First-principles data

- Ga₅InP₅Sb (P3m1, #156), +1.2% (0001) biaxial strain: DFT-PBEsol (remark: without LO-TO splitting) highest optical phonon frequency at Γ 366 1/cm
- AlCuSiSe₄ (I4̄, #82): DFT-r2SCAN (remark: without LO-TO splitting) highest optical phonon frequency at Γ 417 1/cm
- ilmenite-type LiNbO3 (R-3), +1% biaxial strain in the (0001) plane: DFT-PBEsol (remark: without LO-TO splitting) highest optical phonon frequency at Γ 765 1/cm [experimental value: unstrained LiNbO3 (R-3): highest zone-centre phonon = 738 cm⁻¹ (powder, Raman scattering)]
- Ti₂TaCN₂ (Cm, #8): DFT-PBEsol (remark: without LO-TO splitting) highest optical phonon frequency at Γ 638 1/cm
- RbNbSe3 (Cmc21): PET-OMat-S (machine-learned potential) (remark: without LO-TO splitting) highest optical phonon frequency at Γ 322 1/cm
- I3F (Cmc21): HSE06+D3 (remark: without LO-TO splitting) highest optical phonon frequency at Γ 460 1/cm
- Al5PAsSb3 (R3m): DFT-r2SCAN (remark: without LO-TO splitting) highest optical phonon frequency at Γ 428 1/cm
- Pd₂Au₃ (Immm, #71): EAM (force field) (remark: without LO-TO splitting) highest optical phonon frequency at Γ 156 1/cm
- Sn₂TiS₃Se₃ (P3m1, #156): r2SCAN+D3(BJ) (remark: without LO-TO splitting) highest optical phonon frequency at Γ 345 1/cm
- ZrGe (Cmcm, #63): DFT-r2SCAN (remark: without LO-TO splitting) highest optical phonon frequency at Γ 250 1/cm
- Cs₂SICl₃Br₂ (Fmm2, #42): DFT-r2SCAN (remark: without LO-TO splitting) highest optical phonon frequency at Γ 311 1/cm
- Sc₃Te₂Se (P3̄m1, #164): MACE-MPA-0 (machine-learned potential) (remark: without LO-TO splitting) highest optical phonon frequency at Γ 201 1/cm